Calculated properties

PBEsol+DMFT predicts that FeRh2In (Fm-3m) has a maximum long-time d-shell magnetic moment in the paramagnetic phase of 3.048 Bohr magnetons and a largest unscreened (instantaneous) d-shell local moment of 3.160 Bohr magnetons.

Hartree-Fock+SOC predicts that K3WO3F3 (R3) has a calculated direct band gap of 14.48 eV. Measurements on K3WO3F3 (monoclinic, Cm) find a band gap of 4.3 eV (298 K, minimum energy of interband transitions).

vdW-DF2 gives Co2AlSi (Fm-3m) (-0.8% biaxial strain in the (110) plane) a density of electronic states g(E) within roughly 0.2 eV on either side of the Fermi level of 0.341 states/eV per atom, an average electron speed at the Fermi level of 5.366 10⁵ m/s, a spin polarization near E_F of 47.37 %, a maximum local spin moment of 0.617 Bohr magnetons, an energy difference ΔE with respect to the unstrained lattice of 1.499 meV per atom and a direction-averaged in-plane stress σ_ip (positive for tension) of -2.625 GPa.

PBEsol predicts that tetragonal calcium fluoride (P4₂/mnm, no. 136) (remark: without LO-TO splitting) has a highest-frequency Γ mode without LO–TO splitting of 429 cm⁻¹. When CaF2 (fluorite, Fm-3m) is measured, the highest zone-centre phonon is 320 cm⁻¹ (Raman spectroscopy).

SCAN+rVV10 gives RaP2O6 (P-31m) a calculated direct band gap of 5.160 eV.

GW (G0W0@r²SCAN) gives cubic Ca₃MgSe₄ (P4̄3m, no. 215) a calculated electronic band gap of 4.42 eV.

r²SCAN gives SrMn2H6 (P6/mmm) (remark: without LO-TO splitting) a highest-frequency Γ mode without LO–TO splitting of 1358 cm⁻¹.

WC gives BaSrLa2Au4Sn4 (C2/m) a heat of formation of -0.79 eV atom⁻¹.

r²SCAN gives SrAuIn2Ge (I4mm) a volume of 24.6 Å^3/atom.

HSE06 gives trigonal AlGa₃N₂P₂ (P3m1, no. 156) a calculated electronic band gap of 0.00 eV.

PBEsol gives tetragonal AgScGeS₄ (I4̄, no. 82) a bulk modulus of 29 GPa.

r²SCAN+rVV10 predicts that rhombohedral SnSb₂Te₄ (R3̄m, no. 166) (-1% axial strain in the [11̄00] direction) has an avg. transverse strain ε_T of 0.356 %.

r²SCAN-L gives trigonal HfMoN₂ (P312, no. 149) a calculated electronic band gap of 0.00 eV.

PBEsol predicts that trigonal Ti₃Nb₃C₄Si₂ (P3m1, no. 156) has a volume of 12.3 Å^3/atom.

SevenNet-l3i5 (machine-learned potential) predicts that tetragonal Sn₃Si₇ (I4̄m2, no. 119) (+1.5% axial strain in the [110] direction) has an energy difference ΔE with respect to the unstrained lattice of 1.153 meV per atom and a σ_uniaxial (tensile > 0) of 1.016 GPa.

SOGGA gives cubic Lu₃Zr (Pm3̄m, no. 221) a density of electronic states g(E) within roughly 0.2 eV on either side of the Fermi level of 1.307 states/eV per atom.

HSE12s predicts that LuIr (P63/mmc) (-1.2% uniaxial strain along [0001]) has a volume of 21.4 Å^3/atom. Experiment gives unstrained LuIr (Pm-3m) a volume of 18.46 Å³/atom (diffraction).

HISS gives orthorhombic BaSrCu₄ (Immm, no. 71) a calculated electronic band gap of 0.00 eV.

PBEsol gives tetragonal CoMn₃Ni₄ (P4/mmm, no. 123) (+0.8% axial strain in the [110] direction) (remark: not the ground state) a volume of 10.5 Å^3/atom.

AM05 gives tetragonal ScAu₄ (I4/m, no. 87) a density of electronic states g(E) within roughly 0.2 eV on either side of the Fermi level of 0.286 states/eV per atom.

optB86b-vdW gives tetragonal Rb₂PdH₂ (I4/mmm, no. 139) a calculated electronic band gap of 1.12 eV.

MACE-MPA-0 (machine-learned potential) predicts that orthorhombic BaAu₂SiTe₄ (I222, no. 23) has a VRH shear modulus G of 7.56 GPa, a Young's modulus E in the Hill approximation of 20.43 GPa, a ν (Hill average) of 0.351, a polycrystalline longitudinal sound velocity of 2.261 km s⁻¹, a v_t (polycrystal) of 1.083 km s⁻¹ and an elastic Debye temperature θ_D of 111.4 K.

LDA predicts that monoclinic PtAg₃ (C2/m, no. 12) (remark: doubtful: it includes the strain energy of another functional's geometry) has a heat of formation of 0.03 eV atom⁻¹.

LDA predicts that orthorhombic Ta₂TiCN₂ (Ama2, no. 40) has a density of electronic states g(E) within roughly 0.4 eV on either side of the Fermi level of 0.421 states/eV per atom.